Within PBE, NaLaIrO$_{4}$ (space group I4mm) is found to have a density of 7.336 g/cm3, an average distance from each atom to its closest neighbor of 2.082 Å, an a-axis length of 3.907 Å, a unit cell dimension c of 12.40 Å and an average of the 9 shortest interatomic distances from the Na site of 2.734 Å.

Within PBE, rhombohedral barium metatitanate (remark: without LO-TO splitting) is found to have an ω$_{max}$(Γ) of 541 cm-1. When it is measured, the highest zone-centre phonon is 522 cm⁻¹ (single crystal, Raman scattering).

HfWN$_{2}$ (space group P$\bar{6}$m2) (ordered, space group P$\bar{6}$m2, 62% unlike pairs) was studied in PBE, where its formation energy equals -0.94 eV/atom.

cobaltous sulfate (space group Cmcm) (P = 4.5 GPa) was studied in PBE, where its maximum local spin moment equals 2.485 μB. In the lab, CoSO4 (CrVO4 type, Cmcm) at ambient pressure shows an ordered moment of 3.3 μB (for Co).

Within AM05, AgPd (space group P3m1) (+2.4% biaxial strain in the (11-20) plane) is found to have a near-Fermi-level density of states (DOS, window half-width ≈ 0.2 eV) of 0.721 states/eV per atom, an average electron speed at the Fermi level of 4.448 10⁵ m/s, an E$_{strain}$ of 12.99 meV per atom and an average in-plane normal stress (+ tensile, − compressive) of 5.430 GPa.

HfTaN$_{2}$ (space group P$\bar{3}$m1) was studied in r2SCAN, where its mean atomic volume equals 11.3 Å3/atom.

Within LAK, rutile NbO2 (space group P42/mnm) (remark: doubtful: it includes the strain energy of another functional's geometry) is found to have a formation energy of -2.85 eV/atom. Experiment gives it a formation enthalpy of -797 kJ/mol (rutile type).

Sn$_{4}$AsF$_{4}$Cl (space group Cm) was studied in vdW-DF2, where its formation energy equals -1.68 eV/atom.

Ge3Si (space group R3m) (-1.5% biaxial strain in the (0001) plane) was studied in LDA, where its computed energy band gap equals 0.28 eV.

Within PBE, PtNi (space group P4/nmm) (on the lattice of RuNi) is found to have an average distance from each atom to its closest neighbor of 2.488 Å and an average of the 12 shortest interatomic distances from the Pt site of 2.672 Å.

Within PET-OMat-S (machine-learned potential), C$_{5}$SiN$_{8}$ (space group R$\bar{3}$m) is found to have a G$_{H}$ of 153.7 GPa, a Hill-averaged Young's modulus of 382.5 GPa, an elastic modulus C$_{11}$ of 692.9 GPa, an elastic modulus C$_{12}$ of 274.2 GPa, an elastic modulus C$_{13}$ of 50.49 GPa and an elastic modulus C$_{33}$ of 340.8 GPa.

Within HSE06, ordered ZnS$_{0.5}$Se$_{0.5}$ (space group P$\bar{4}$m2) is found to have a computed energy band gap of 2.84 eV.

Within MACE-MPA-0 (machine-learned potential), Ba$_{2}$CdO$_{3}$ (space group C2/c) is found to have a G$_{H}$ of 23.51 GPa, a Hill-averaged Young's modulus of 61.59 GPa, a Poisson's ratio ν$_{H}$ in the Hill approximation of 0.310, an isotropic aggregate V$_{P}$ of 3.797 km s⁻¹, a transverse wave speed c$_{T}$ in a polycrystalline solid of 1.993 km s⁻¹ and a Debye temperature from elastic constants of 243.1 K.

PtNi2GeSi2 (space group Pmm2) was studied in PET-OMat-S (machine-learned potential), where its G$_{H}$ equals 47.37 GPa and its Hill-averaged Young's modulus equals 129.0 GPa.

Within PBE, ordered Ge$_{0.5}$Si$_{0.5}$O$_{2}$ (space group P2$_{1}$) (-1.5% (001) biaxial strain) is found to have a mean atomic volume of 15.1 Å3/atom.

Within PBEsol, D022 VNi$_{3}$ is found to have a near-Fermi-level density of states (DOS, window half-width ≈ 0.2 eV) of 0.659 states/eV per atom and an average electron speed at the Fermi level of 2.743 10⁵ m/s.

B$_{6}$N$_{5}$Sb (space group Cm) was studied in PBE+D3, where its near-Fermi-level density of states (DOS, window half-width ≈ 0.4 eV) equals 0.074 states/eV per atom.

Within PBE+U, Eu$_{3}$Ru$_{3}$GaAl$_{8}$ (space group P4/mmm) is found to have a mean atomic volume of 18.9 Å3/atom.

Within PBEsol, MnP-type platinum monogermanide (space group Pnma) (+0.5% (001) biaxial strain) is found to have a near-Fermi-level density of states (DOS, window half-width ≈ 0.2 eV) of 0.250 states/eV per atom, an E$_{strain}$ of 0.567 meV per atom and an average in-plane normal stress (+ tensile, − compressive) of 1.158 GPa.

Within r2SCAN, Pd$_{3}$Au$_{3}$Sn$_{2}$ (space group Pmm2) (-2.4% (001) biaxial strain) is found to have an a-axis length of 4.582 Å, a unit-cell parameter b of 5.815 Å, a unit cell dimension c of 5.206 Å, a density of 13.74 g/cm3, an average distance from each atom to its closest neighbor of 2.810 Å and a min. Pd–1NN distance of 2.760 Å.

Within MACE-MPA-0 (machine-learned potential), InGaO$_{3}$ (space group C2/m) is found to have a mean atomic volume of 12.0 Å3/atom. Measurements on InGaO3 (P63/mmc) find a volume of 11.42 Å³/atom (diffraction).

Within optB88-vdW, ordered As$_{2}$S$_{1.5}$Te$_{1.5}$ (space group C2/m) (lattice parameters set to Sb$_{4}$S$_{3}$Te$_{3}$ values) (remark: doubtful) is found to have a near-Fermi-level density of states (DOS, window half-width ≈ 0.2 eV) of 0.145 states/eV per atom.

Within PBE, a sheet of nickelous oxide (lattice parameters set to SnO values) is found to have an average distance from each atom to its closest neighbor of 1.925 Å, a thickness between the outermost atoms of 0.004 Å and an average of the 4 shortest interatomic distances from the Ni site of 1.925 Å.

LaInSeTe (space group R3m) was studied in MACE-MPA-0 (machine-learned potential) (remark: without LO-TO splitting), where its ω$_{max}$(Γ) equals 141 cm-1.

Within SCAN, ordered AlAs$_{0.25}$Sb$_{0.75}$ (space group I$\bar{4}$2m) is found to have a transverse wave speed c$_{T}$ in a polycrystalline solid of 2.913 km s⁻¹ and a Debye temperature from elastic constants of 318.9 K.

Within PBEsol, CoCu (space group P6$_{3}$/mmc) (+0.5% (0001) biaxial strain) is found to have a net magnetization of 0.77 μ_B/atom.

calcite-type SrCO3 (space group R-3c) (+3% uniaxial strain along [1-100]) was studied in PBEsol, where its m$_{e}$* equals 0.69 m₀.

RbN$_{2}$ (space group I4/mmm) (lattice parameters set to CsN$_{2}$ values) was studied in PBEsol, where its lowest zone-centre optic mode frequency (negative when imaginary) equals 112.5 cm-1.

ordered Ge$_{0.2}$Si$_{0.8}$C (space group Cm) (P = 8 GPa) was studied in PBE, where its maximum distance from Si to its first-shell neighbors equals 1.888 Å and its volumetric change equals -3.540 %.

Within PET-OMat-S (machine-learned potential), W$_{2}$MoO$_{9}$ (space group Cmmm) (+3% (010) biaxial strain) is found to have an E$_{strain}$ of 36.34 meV per atom and an average in-plane normal stress (+ tensile, − compressive) of 11.74 GPa.

Within PBEsol, CdMnSeTe (space group Cm) is found to have a mean atomic volume of 28.6 Å3/atom.

Within r2SCAN, Li$_{2}$SrSnS$_{4}$ (space group I$\bar{4}$2m) (P = 2 GPa) is found to have a harmonic mean of the directional hole effective masses of 0.815 m₀.